CsBiSTe in #160 by LDA -> C33 64.77 GPa, C44 24.31 GPa, polycrystalline Poisson's ratio ν (Hill average) 0.277, longitudinal wave velocity of the polycrystalline aggregate 3.195 km/s, v_t (polycrystal) 1.774 km/s, Debye temperature (elastic) 182.2 K
ZrMoSe2Te2 in P2/m by revTPSS -> D(E) averaged from about 0.2 eV below to about 0.2 eV above E_F 0.599 states/eV per atom, spin polarization near the Fermi level -6.79 %, largest local magnetic moment (spin contribution) 0.581 Bohr magnetons
RbAcS2 in #194 by HSE06 -> C13 18.09 GPa, C33 53.92 GPa, C44 15.02 GPa, polycrystalline Poisson's ratio ν (Hill average) 0.266, longitudinal wave velocity of the polycrystalline aggregate 3.598 km/s, v_t (polycrystal) 2.032 km/s
TiAl3-type Pd3In in I4/mmm by HSE06 -> D(E) averaged from about 0.2 eV below to about 0.2 eV above E_F 0.274 states/eV per atom, mean Fermi speed 9.345 10⁵ m/s
InAsO4 in #65 by r²SCAN -> lowest optical phonon frequency at Γ (imaginary shown as negative) 80.37 cm⁻¹
Ca3Ag2 in #71 by PBEsol -> unit-cell edge length a 4.611 Å, b 6.698 Å, cell length c 9.062 Å, mass density 3.986 g cm⁻³, mean nearest-neighbour distance 3.000 Å
Nb2MoAu2 in #139 by HSE06 -> ΔH_f -0.19 eV atom⁻¹
BaSr4N2S2 in #12 by HSE06 -> theoretical band gap 1.66 eV
ZnTe in #181, under biaxial strain of +2.4% in the (11-20) plane, other dimensions fixed by DD-r2SCANH -> theoretical min. direct gap 1.217 eV [observed: unstrained ZnTe (F-43m): band gap 2.3 eV (300 K)]
In2Ga6Se7S in #156, under biaxial strain of +1% in the (0001) plane, other dimensions fixed by HSE06+D3(BJ) -> lowest optical phonon frequency at Γ (imaginary shown as negative) 13.45 cm⁻¹
Mg3Cd2O5 in #166 by r²SCAN -> ΔH_f -2.27 eV atom⁻¹
Bi2AsP5S12 in Pm by r2SCAN+D3(BJ) -> average distance between As and its 3 nearest neighbours 2.454 Å, average distance between P and its 3 nearest neighbours 2.254 Å
GaSc2In3N6 in P3m1 by PET-OMat-S (machine-learned potential) (remark: without LO-TO splitting) -> highest-frequency Γ mode without LO–TO splitting 585 cm⁻¹
Nb3MoCN2 in #71 by PBEsol -> B_0 303 GPa
FeRh4Ge3 in #123 by PET-OMat-S (machine-learned potential) (remark: doubtful: the cell is unstable against strain in DFT) -> C11 149.1 GPa, C12 226.8 GPa, C13 127.8 GPa, C33 268.9 GPa, C44 23.06 GPa
Ga2BP3 in #44 by HISS -> electron effective mass m* 0.32 mₑ
PdCuZn in I4mm by r2SCAN+rVV10 -> D(E) averaged from about 0.2 eV below to about 0.2 eV above E_F 0.323 states/eV per atom, mean Fermi speed 7.682 10⁵ m/s
Rb2GaF5 in #123 by PBEsol+D3(BJ) -> electron effective mass m* 0.59 mₑ
Au2CuSn in #160 by PBEsol (remark: without LO-TO splitting) -> highest-frequency Γ mode without LO–TO splitting 188 cm⁻¹
Ni3N in P-6m2 by r²SCAN (remark: without LO-TO splitting) -> highest-frequency Γ mode without LO–TO splitting 533 cm⁻¹
AgCdSn in I4mm by WC -> D(E) averaged from about 0.2 eV below to about 0.2 eV above E_F 0.381 states/eV per atom
β-TiBr3, under 3 GPa pressure by r2SCAN+D3(BJ) -> unit-cell edge length a 6.272 Å, cell length c 5.790 Å, mass density 4.842 g cm⁻³, mean nearest-neighbour distance 2.533 Å, shortest Br nearest-neighbour distance 2.533 Å, largest Br–ligand distance in the first coordination shell 2.533 Å [observed: TiBr3 (P63/mcm) at ambient pressure: a = 6.595, c = 6.095 Å (powder); TiBr3 (rhombohedral, R-3) at ambient pressure: density 4.24 g/cm³ (X-ray diffraction)]
monoclinic HfO2 in P21/c, +3.38% shear strain between [001] and [010] by r²SCAN -> E_strained − E_unstrained 4.144 meV atom⁻¹, shear stress σ_s 3.386 GPa
PdSbAs in #31, (001) plane strained biaxially by +1.6% by HSE06 (remark: without LO-TO splitting) -> highest-frequency Γ mode without LO–TO splitting 230 cm⁻¹